DFT results

Ge3Si3N8 in Pm, no. 6, -0.5% uniaxial strain along [001] / DFT-PBEsol / distance from Ge to its farthest first-shell neighbor: 1.876 Å / average transverse strain: 0.146 %
Co2Ni2SiGe in Pm, no. 6, +1.5% uniaxial strain along [001] / DFT-PBEsol / distance from Co to its farthest first-shell neighbor: 2.796 Å / average transverse strain: -0.504 %
CaZnO2 in P3m1, no. 156, -4.5% biaxial strain in the (11-20) plane, other dimensions held / DFT (LDA) / lowest zone-center optical phonon frequency (negative if imaginary): 94.45 cm^-1 / average ε∞: 4.206 / n_avg (long-wavelength limit, mean over directions): 2.051
KNaCo4Se4 in C2/m, no. 12, +1.5% biaxial strain in the (001) plane / SevenNet-l3i5 (machine-learned potential) / average volume per atom: 19.6 Å³/atom
Y2Sc2AlN5 in C2/m, no. 12 / DFT-PBE / average volume per atom: 12.4 Å³/atom
FeCo3Ni in R3m / r²SCAN+rVV10 / electronic density of states near the Fermi level (within about 0.2 eV): 0.794 states/eV per atom / spin polarization around the Fermi energy: -67.22 % / maximum local spin moment: 2.827 μ_B
ScAlN2 in C2/m, +3% biaxial strain in the (001) plane, other dimensions held / DFT-PBEsol / total (electronic + ionic) dielectric constant: 82.6
RuCu in P-6m2, no. 187 / SevenNet-0 (machine-learned potential) / E_f: 0.28 eV/atom
wurtzite GaN in P63mc, -1.2% uniaxial strain along [1-100] / GFN1-xTB (tight binding) (remark: without LO-TO splitting) / highest-frequency Γ mode without LO–TO splitting: 463 cm^-1; vs measured: unstrained GaN (P63mc): highest zone-centre phonon 692 cm⁻¹ (300 K, inelastic x-ray scattering)
Zn3Ru2 in P4132, no. 213 / MS2 / electronic density of states near the Fermi level (within about 0.4 eV): 0.431 states/eV per atom
Mo2S3Se in P3m1, no. 156, -1.5% biaxial strain in the (0001) plane / GW (G0W0 from LDA) (remark: doubtful) / theoretical energy band gap: 1.29 eV; vs measured: Mo2S3Se (alloy, P63/mmc): optical gap 1.79 eV (1 layer, photoluminescence)
η2-AlCu / DFT (r2SCAN) / density: 5.496 g/cm3 / average nearest-neighbour interatomic distance: 2.449 Å / cell parameter a: 11.97 Å / b: 4.059 Å / lattice constant c: 6.846 Å / ∠(a, c) of the conventional cell: 124.7 degrees; vs measured: density 5.31 g/cm³ (η)
BaZnAsF in P4/nmm, no. 129, on the lattice of BaZnPF / PBE+D3 / theoretical Eg (direct): 0.351 eV
defect chalcopyrite ZnGa2Se4, +1% biaxial strain in the (001) plane / HSE06@PBE / theoretical Eg (direct): 2.412 eV; vs measured: unstrained ZnGa2Se4 (I-4): band gap 2.47 eV (powder, 295 K, diffuse reflectance)
TlSbSTe in Pmm2, no. 25 / r²SCAN+rVV10 (remark: doubtful) / electronic density of states near the Fermi level (within about 0.4 eV): 0.450 states/eV per atom
KLaZr2O6 in P4/mmm, no. 123 / DFT-PBE (remark: doubtful) / lattice constant c: 8.372 Å
SnPtTe4 in P-3m1, no. 164 / DFT-PBE (remark: doubtful: it includes the strain energy of another functional's geometry) / E_f: -0.24 eV/atom
SrMgF4 in Cmc21, no. 36, +2% biaxial strain in the (001) plane, other dimensions held / DFT-PBE / theoretical energy band gap: 6.45 eV
MgZn3O4 in P3m1, no. 156, +1.6% biaxial strain in the (0001) plane / HSE06@PBE / theoretical Eg (direct): 2.987 eV; vs measured: MgZn3O4 (alloy, P63mc): band gap 3.83 eV (film, optical absorption)
Ta3Al5 in Pmmm, no. 47, +2.4% biaxial strain in the (010) plane, other dimensions held / DFT (r2SCAN) / electronic density of states near the Fermi level (within about 0.2 eV): 0.452 states/eV per atom / strain energy: 19.35 meV per atom / mean in-plane normal stress in the tension-positive convention: 7.608 GPa
TiMoN2 in P-6m2, no. 187, at 4 GPa / DFT-PBEsol (remark: doubtful: the average over energy may be far from the value at the Fermi level itself, and can even change the other way) / electronic density of states near the Fermi level (within about 0.2 eV): 0.566 states/eV per atom
LiNbSe3 in C2/m, no. 12 / MS2 / theoretical energy band gap: 0.31 eV
Zr4Sb5P3 in Pm, no. 6 / DFT-PBE / electronic density of states near the Fermi level (within about 0.4 eV): 0.266 states/eV per atom
LaAg2In in Fm-3m, no. 225, +0.75% biaxial strain in the (110) plane / DFT-PBE / electronic density of states near the Fermi level (within about 0.2 eV): 0.412 states/eV per atom / avg. Fermi velocity vF: 6.072 10⁵ m/s / strain energy: 0.695 meV per atom / mean in-plane normal stress in the tension-positive convention: 0.618 GPa
Sc2InGaN4 in P2/m, no. 10 / PET-MAD-S 1.6 (machine-learned potential) / E_f: -1.11 eV/atom
HfZrTi2O8 in C222, no. 21, -0.75% biaxial strain in the (001) plane / DFT-PBEsol / average volume per atom: 12.6 Å³/atom
La2WO6 in R-3, no. 148 / GW (G0W0 from PBEsol) / theoretical energy band gap: 4.73 eV
Cr4MoN5 in P-6m2, no. 187 / DFT-PBEsol / density: 7.520 g/cm3 / average nearest-neighbour interatomic distance: 2.024 Å / cell parameter a: 2.699 Å / lattice constant c: 13.09 Å / mean bond length between the Cr site and its 6 nearest neighbours: 2.014 Å
Si4Ge3 in C2/m, no. 12 / DFT-PBE / mean first-shell distance at the Si site: 3.003 Å
LaCuOSe in P4/nmm, no. 129, -1.5% biaxial strain in the (110) plane, other dimensions held / r²SCAN+D3(BJ) / directionally averaged hole effective mass (harmonic mean): 0.626 mₑ / strain energy: 5.361 meV per atom / mean in-plane normal stress in the tension-positive convention: -3.159 GPa; vs measured: LaCuOSe (P4/nmm): hole mass 1.6 m_e (film, 1.7e+21 carriers per cm³, Mg-doped, degenerate, Drude analysis with Hall data, free-carrier absorption)
NaRhO2 in R-3m, no. 166 / DFT-PBEsol / avg. Fermi velocity vF: 1.522 10⁵ m/s
InGa2P3 in P3m1, no. 156, -2.4% biaxial strain in the (11-20) plane / DFT-PBE (remark: without LO-TO splitting) / highest-frequency Γ mode without LO–TO splitting: 376 cm^-1